Computed values

With PET-OMat-S+D3(BJ) (machine-learned potential), we obtain for a 2D slab of InBiS (C2/m, no. 12) (1L) a formation energy from the elements of -0.22 eV atom⁻¹.

With PET-OMat-S (machine-learned potential), we obtain for TiNbCo2Cu (Pmc21, no. 26) a formation energy from the elements of -0.14 eV atom⁻¹.

With r2SCAN+D3(BJ)-ATM, we obtain for IrPtSi (F-43m) (remark: doubtful: it includes the strain energy of another functional's geometry) a formation energy from the elements of -0.74 eV atom⁻¹.

Calculations on Ba2SrMg (P4mm) with DFT-LDA (remark: doubtful: it includes the strain energy of another functional's geometry) yield a formation energy from the elements of 0.12 eV atom⁻¹.

With HSE06+D3(BJ), we obtain for a sheet of HfTiSnS6 (Cm) (1 layer) (remark: doubtful: it includes the strain energy of another functional's geometry) a formation energy from the elements of -1.16 eV atom⁻¹.

With PET-OMat-S (machine-learned potential), we obtain for CoAl5 (P-3m1, no. 164) a formation energy from the elements of -0.10 eV atom⁻¹.

Calculations on a 2D slab of TaSnSe4 (C2/m, no. 12) (1L) with rVV10 yield a formation energy from the elements of -0.39 eV atom⁻¹.

Calculations on PbGe4O9 (P-6c2, no. 188) with BEEF-vdW (remark: doubtful: it includes the strain energy of another functional's geometry) yield a formation energy from the elements of -1.58 eV atom⁻¹.

Calculations on CsCl-type RhGa with WC (remark: doubtful: it includes the strain energy of another functional's geometry) yield a formation energy from the elements of -0.71 eV atom⁻¹. In the lab, RhGa (Pm-3m) shows a formation enthalpy of -146 kJ/mol (give or take 0.024, by direct synthesis calorimetry).

With r2SCAN meta-GGA, we obtain for B8P2As2BiSb3 (Pm, no. 6) a formation energy from the elements of 0.22 eV atom⁻¹.

With DFT (PBEsol), we obtain for Na4UO5 (I4/m, no. 87) a formation energy from the elements of -2.34 eV atom⁻¹. As measured, it has a formation enthalpy of -2457 kJ/mol (298.15 K, assessed value quoted from a thermodynamic review).

With r2SCAN meta-GGA, we obtain for Ge9C (R3m, no. 160) a formation energy from the elements of 0.28 eV atom⁻¹.

With DFT (PBEsol), we obtain for CoPSe (Pbca, no. 61) a formation energy from the elements of -0.58 eV atom⁻¹.

With AM05, we obtain for Ba2SrCaSe2S2 (P2/m) (remark: doubtful: it includes the strain energy of another functional's geometry) a formation energy from the elements of -2.02 eV atom⁻¹.

Calculations on Nb3VSe8 (Imm2, no. 44) with r2SCAN+D3(BJ) (remark: doubtful) yield a formation energy from the elements of -0.96 eV atom⁻¹.

Calculations on InBiS2 (P21/m, no. 11) with PET-OMAD-S (machine-learned potential) yield a formation energy from the elements of -0.44 eV atom⁻¹.

With r2SCAN+D3(BJ), we obtain for CdSn5O6 (Pm, no. 6) a formation energy from the elements of -1.35 eV atom⁻¹.

With HSE06 hybrid DFT, we obtain for Ra2SrPtO6 (Fm-3m, no. 225) (remark: doubtful: it includes the strain energy of another functional's geometry) a formation energy from the elements of -1.71 eV atom⁻¹.

With SevenNet-0 (machine-learned potential), we obtain for a 2D slab of VSnS4 (C2/m, no. 12) (1L) (remark: doubtful: it includes the strain energy of another functional's geometry) a formation energy from the elements of -0.56 eV atom⁻¹.

With AM05, we obtain for Cd2GeAs4 (Pnma) (remark: doubtful: it includes the strain energy of another functional's geometry) a formation energy from the elements of -0.05 eV atom⁻¹.

With DFT (PBEsol), we obtain for SnGePbSi5 (Cm, no. 8) a formation energy from the elements of 0.20 eV atom⁻¹.

Calculations on HfTi2AlN (Cmcm, no. 63) with HSE06 hybrid DFT (remark: doubtful: it includes the strain energy of another functional's geometry) yield a formation energy from the elements of -1.05 eV atom⁻¹.

Calculations on D019 Ti3Sn with r2SCAN+SOC (remark: doubtful: it includes the strain energy of another functional's geometry) yield a formation energy from the elements of -0.33 eV atom⁻¹.

With r2SCAN+D3(BJ), we obtain for a 2D slab of W3Mo2S7Se3 (Cm, no. 8) (1L) a formation energy from the elements of -0.83 eV atom⁻¹.